Calculated properties

Na2IrF6 in P-31m, at 10 GPa | SevenNet-0 (machine-learned potential) (remark: doubtful: it relaxed to a cell whose proportions differ from the given one's by over 8%) | mean atomic volume: 11.7 A^3/atom
orthorhombic Mg3HfTi2Pd6 in Cmmm | PBEsol+DMFT | largest persistent d-electron local moment in the paramagnet: 0.368 μB | largest unscreened (instantaneous) d-shell local moment: 1.654 μB | m*/m_band: 1.201
trigonal La6Mn2InGaS14 in P3, spins ferromagnetic | PBEsol | largest local magnetic moment (spin contribution): 4.180 μB
cubic Ca2Ta2O7 (calcium pyrotantalate) in Fd-3m | MACE-MPA-0 (machine-learned potential) | arithmetic mean of the Voigt and Reuss shear moduli: 94.18 GPa | E_VRH: 232.0 GPa | elastic modulus C11: 254.6 GPa | elastic modulus C12: 89.12 GPa | elastic modulus C44: 102.7 GPa | VRH Poisson's ratio: 0.232
SrPb2As2 in P-3m1 | LDA | E_form: -0.39 eV per atom
orthorhombic Ta3W in Immm, +1.8% shear strain between [100] and [010] | HSE12s+SOC | average DOS within approximately ±0.2 eV of the Fermi level: 0.785 states/eV per atom | Fermi velocity averaged over the Fermi surface: 5.231 10⁵ m/s | ΔE vs. the undeformed cell: 1.155 meV per atom | σ_shear: 1.245 GPa
MnNi2As in P4/mmm, -2.4% biaxial strain in the (001) plane | LDA | average DOS within approximately ±0.4 eV of the Fermi level: 0.665 states/eV per atom | largest local magnetic moment (spin contribution): 2.437 μB
UFe3B2 in P6/mmm, +1.5% biaxial strain in the (0001) plane | PBEsol | lowest q = 0 optical phonon frequency ν_opt (minus sign if imaginary): 63.65 1/cm
monoclinic Pb3Ti2SnO9 in Cm, -4.5% uniaxial strain along [001], other dimensions held | HSEsol | theoretical lowest direct band-gap energy E_dir: 3.688 eV
zinc-blende tungsten monocarbide | r2SCAN | density ρ: 12.65 g/cm³ | average distance from each atom to its closest neighbor: 2.029 angstrom | cell length a: 4.685 angstrom | shortest interatomic distance involving W: 2.029 angstrom [measured: WC (P-6m2): density = 15.8 g/cm³ (ceramic, sintered)]
orthorhombic Hf3NbO8 in Cmmm | PBEsol | E_form: -3.31 eV per atom
CoAu3In3Sn in Pmm2, spins alternating (001) planes | r2SCAN (remark: doubtful: it includes the strain energy of another functional's geometry) | E − E(FM start): -6.83 meV per Co atom
In4AlP5 in I-4m2 | GFN1-xTB (tight binding) | compression modulus: 69 GPa
monoclinic La3Ni4Ga2 in C2/m | HSE06 | theoretical E_gap: 0.00 eV
orthorhombic MoWTl2O8 in Cmmm | PBEsol | theoretical E_gap: 0.00 eV
orthorhombic CBr2Se4 in Pna21, at 1.5 GPa | r²SCAN+D3(BJ) | mean atomic volume: 24.7 A^3/atom [measured: CBr2Se4 (Pna21) at ambient pressure: volume = 26.82 Å³/atom (diffraction)]
orthorhombic TiTaIrNi5 in Pmm2, -1% biaxial strain in the (010) plane | PBEsol (remark: doubtful: the average over energy may be far from the value at the Fermi level itself, and can even change the other way) | average DOS within approximately ±0.2 eV of the Fermi level: 0.354 states/eV per atom
C4H2N4S4 in C2/c, at 6 GPa | rVV10 | mean atomic volume: 11.6 A^3/atom [measured: C4H2N4S4 (C2/c) at ambient pressure: volume = 15.05 Å³/atom (291 K, diffraction)]
tetragonal ordered Pt3Al0.5In0.5 in I4/mmm | PBEsol | mean atomic volume: 15.3 A^3/atom
monoclinic ordered Cs0.75K0.25O2 in C2, on the lattice of Cs3RbO8 | r2SCAN | average DOS within approximately ±0.4 eV of the Fermi level: 1.333 states/eV per atom
Zn3Hg3S4Te2 in P3m1 | B3PW91 | theoretical lowest direct band-gap energy E_dir: 0.252 eV
monoclinic NbMoCr3C2 in Cm, -2% uniaxial strain along [001] | HSE06 | theoretical E_gap: 0.00 eV
cubic MnPtCoAl in F-43m | PBEsol | mean atomic volume: 12.9 A^3/atom
monoclinic C4F12O5Sb2 in C2/c, at 4 GPa | r²SCAN+D3(BJ) (remark: without LO-TO splitting) | top zone-centre optical mode: 1665 1/cm
triclinic C3H6Cl6Si3 in P-1 | HSE06+D3(BJ) | lowest q = 0 optical phonon frequency ν_opt (minus sign if imaginary): 35.93 1/cm
tetragonal SrPbW2Se8 in I-4 | HSE06 | theoretical lowest direct band-gap energy E_dir: 1.373 eV | harmonic average of the effective mass of holes over crystal directions: 0.985 mₑ
hexagonal WMo2Se4Te2 in P-6m2 | r²SCAN+D3(BJ) | theoretical lowest direct band-gap energy E_dir: 0.553 eV
cubic TaTiW2 in Pm-3m | TPSS | average DOS within approximately ±0.4 eV of the Fermi level: 1.177 states/eV per atom
tetragonal AgIn8 in I4/mmm | r2SCAN | E_form: 0.02 eV per atom
trigonal NbVBr6 in P-31m, on the lattice of NbVI6 | r²SCAN+D3(BJ) | magnetic moment: 0.25 μ_B/atom
tetragonal Sc4LiAg3 in P4/mmm | r2SCAN | average DOS within approximately ±0.2 eV of the Fermi level: 0.783 states/eV per atom | arithmetic mean of the Voigt and Reuss shear moduli: 30.34 GPa | E_VRH: 78.93 GPa | elastic modulus C11: 98.11 GPa | elastic modulus C12: 57.52 GPa | elastic modulus C13: 50.53 GPa
MnZrF6 in R-3 | PBEsol+U (remark: doubtful: it relaxed to a cell whose proportions differ from the given one's by over 8%) | compression modulus: 29 GPa